DFT results

Within GGA-PBEsol, the (11-20) surface of InAlN2 (R-3m) (6.2 Å film) is found to have a theoretical electronic band gap of 0.00 eV. In experiments on Al0.5In0.5N (alloy, wurtzite, P63mc), the optical gap is 2.56 eV (film, sputtered on sapphire, degenerate n-type 10^20-10^21 cm-3, Burstein-Moss shifted).
ordered Zr0.5Ti0.5VSi4 (C222) was studied in WC, where its theoretical electronic band gap equals 0.00 eV.
In_Sn in barium orthostannate (Pbam) (1-in-4 replacement) was studied in r²SCAN, where its unit-cell edge length a equals 6.437 Å, its b equals 10.56 Å, its length of lattice vector c equals 3.505 Å, its ⟨d_NN⟩ (dopant site, 6-fold coordination) equals 2.262 Å and its volume change per atom equals 0.833 %.
The (0 1 0) surface of marcasite-type iron diphosphide (Pnnm) (16.8 Å thin film) was studied in LAK (remark: doubtful), where its theoretical electronic band gap equals 0.43 eV. Experimentally, bulk FeP2 (Pnnm) has a band gap of 0.37 eV.
A freestanding sheet of W2MoS6 (Cm) (1 ML) was studied in MACE-MPA-0+D3(BJ) (machine-learned potential), where its cleavage energy equals 0.54 J m⁻².
Within optB88-vdW, the (0 0 1) surface of titanium dioxide (Pnma) (9.0 Å thin film) is found to have an IP of 6.61 eV. As measured, TiO2 (P42/mnm) has an ionisation energy of 7.36 eV (single crystal, (001) face, photoelectron spectroscopy).
Within PET-OMAD-S (machine-learned potential), GaAl5As6 (Pmm2) is found to have a mean atomic volume of 22.9 Å³ per atom.
Within GGA-PBE, the (0 0 1) surface of WMo2 (Fmmm) (20.2 Å thin film) is found to have a density of states within about 0.2 eV of the Fermi energy of 0.731 states/eV per atom.